DFT results

PBEsol gives HfNiSi3 in P2/m, No. 10 (-1.6% biaxial strain in the (100) plane) a mean atomic volume of 14.3 A^3/atom. MACE-MPA-0 (machine-learned potential) predicts that Ni5Co2Cu4 in Cm, No. 8 has a mean atomic volume of 11.3 A^3/atom. PET-MAD-S 1.6+D3(BJ) (machine-learned potential) predicts that CsAu2As in Cmcm, No. 63 has a mean atomic volume of 32.2 A^3/atom. r2SCAN+D3(BJ) predicts that In2TeSe in P3m1, No. 156 (P3m1 order with 0% unlike pairs) has a mean atomic volume of 32.6 A^3/atom. HSE06 predicts that SrPtCuZn in R3m has a mean atomic volume of 21.9 A^3/atom. HSE06 predicts that Na2SiMoN4 in I-4, No. 82 has a mean atomic volume of 13.5 A^3/atom. r2SCAN+rVV10 gives MnPd2Al4 in R-3m (remark: doubtful) a mean atomic volume of 15.2 A^3/atom. PBEsol gives CaPb4S5 in I4/m a mean atomic volume of 25.2 A^3/atom. r2SCAN+D3(BJ) gives CGa4I6O in R3m, No. 160 (at 1 GPa) a mean atomic volume of 32.7 A^3/atom. MACE-MPA-0 (machine-learned potential) predicts that RuPtNi4 in C2/m, No. 12 has a mean atomic volume of 12.4 A^3/atom. PBEsol gives monoclinic Ag2CO3 (+1% uniaxial strain along [001]) (remark: doubtful: it relaxed to a cell whose proportions differ from the given one's by over 8%) a mean atomic volume of 12.3 A^3/atom. Measurements on unstrained Ag2CO3 (P21/m) find a volume of 12.57 Å³/atom (diffraction). rVV10 predicts that MoSeTe in P3m1 has a mean atomic volume of 23.8 A^3/atom.